Calculated properties

rhombohedral In$_2$AsSb (R3m), (11-20) surface, 4.5 Å thick layer / PBEsol / surface energy: 0.4 J/m^2
tetragonal Sr$_3$Hg$_2$ (P4/mbm), (100) surface, 13.7 Å thick layer / r2SCAN+SOC / calculated band gap E$_g$: 0.0 eV
orthorhombic FeCo$_2$Pt (Pmmm) / PBE / net magnetization: 1.6 Bohr magnetons per atom
orthorhombic CoSbO$_4$ (Imma), (110) surface, 4.2 Å thick layer / PBEsol / surface energy: 1.0 J/m^2
trigonal Cd$_3$S$_2$Se (P3m1), neutral native Cd interstitial ($\mathrm{Cd_{i}}$), calculated in a cell of 24 atoms / r2SCAN+rVV10 (remark: doubtful) / net spin magnetisation per cell: 0.000 μB
ZnWO4 (P2/c), (001) surface, 10.0 Å film / HSE06@PBE / electron affinity: 3.9 eV
hexagonal graphite (C), neutral native C interstitial ($\mathrm{C_{i}}$), calculated in a cell of 48 atoms / r2SCAN+rVV10 (remark: doubtful) / net spin magnetisation per cell: 0.450 μB / maximum site-projected spin moment: 0.050 μB
cubic Ta (Im-3m), (001) surface, 10.0 Å thick layer / r²SCAN / WF: 3.8 eV [observed: work function 4.15 eV (single crystal, (001) face)]
trigonal In$_2$SeS (P-3m1), 2D sheet, 4 monolayers / HSE06@PBE / valence band maximum below the vacuum level: 6.0 eV
tetragonal Ba$_2$TiPbO$_6$ (P4mm), Al atom occupying a Ti lattice site (AlTi), sublattice concentration 1/4 / PBEsol (remark: doubtful: the moment doesn't fit the electron count, so bands are partly filled on this k-mesh) / net spin magnetisation per cell: 0.846 μB / maximum site-projected spin moment: 0.090 μB
Si4Ge3Sn (P3m1) / PBEsol / DOS within ~0.4 eV of E$_F$: 0.085 states/eV per atom
tetragonal ZrTiO$_4$ (I4$_1$/a) / SevenNet-l3i5 (machine-learned potential) / formation energy per atom: -3.2 eV atom⁻¹ [observed: ZrTiO4 (orthorhombic alpha-PbO2 type, disordered, Pbcn): formation enthalpy -2015 kJ/mol (powder, 298 K, oxide-melt solution calorimetry with tabulated oxide enthalpies)]
fluorite-type Al$_2$Cu, (110) surface, 8.2 Å thick layer / MACE-MPA-0 (machine-learned potential) / surface energy: 1.1 J/m^2
triclinic MgCd$_2$ZnTe$_2$Se$_2$ (P1) / PBE / electron band mass: 0.09 m_e
rock-salt ZrN (Fm-3m), (001) surface, 4.6 Å film / r²SCAN / WF: 2.6 eV [observed: ZrN (Fm-3m): work function 3.9 eV]
chalcopyrite AgGaS$_2$ (I-42d), (110) surface, 6.1 Å thick layer / PBE / valence band maximum below the vacuum level: 6.0 eV
monoclinic Hg$_3$S$_2$Se (Cm), (010) surface, 6.3 Å thick layer / PBE+D3 / calculated direct band gap: 0.855 eV
orthorhombic Li$_9$Bi$_2$Sb (Immm), (001) surface, 14.0 Å thick layer / optB88-vdW / valence band maximum below the vacuum level: 4.2 eV
211 MAX phase Nb$_2$AlC, (11-20) surface, 7.8 Å thick layer / PBE / mean nearest-neighbour (NN) spacing: 2.294 angstrom / z$_{max}$ − z$_{min}$ of the slab's atomic positions: 6.219 angstrom / smallest interatomic separation: 2.075 angstrom
monoclinic V$_2$Pt$_5$NiSi$_8$ (Pm) / SevenNet-l3i5 (machine-learned potential) / G$_{Hill}$: 52.28 GPa / VRH-averaged elastic modulus E: 142.9 GPa / highest Γ-point phonon frequency of the simulation cell: 401.2 cm^-1 / Poisson's ratio ν$_H$ in the Hill approximation: 0.367 / speed of sound (longitudinal, polycrystalline): 5.037 km s⁻¹ / polycrystalline transverse sound velocity: 2.310 km s⁻¹
Ga2AlPAs2 (Cm), (010) surface, 4.0 Å film / r²SCAN / mean nearest-neighbour (NN) spacing: 2.330 angstrom / z$_{max}$ − z$_{min}$ of the slab's atomic positions: 2.545 angstrom / smallest interatomic separation: 2.280 angstrom
IrCuAl2 (Cmme), (110) surface, 4.3 Å film / r²SCAN / surface energy: 1.8 J/m^2
orthorhombic PdAuSn$_8$ (C222), (010) surface, 11.6 Å thick layer / PBEsol / mean nearest-neighbour (NN) spacing: 2.771 angstrom / z$_{max}$ − z$_{min}$ of the slab's atomic positions: 8.583 angstrom / smallest interatomic separation: 2.731 angstrom
GaN, (10-10) surface, 8.3 Å thick layer / PBE (remark: doubtful: it includes the strain energy of another functional's geometry) / surface energy: 1.8 J/m^2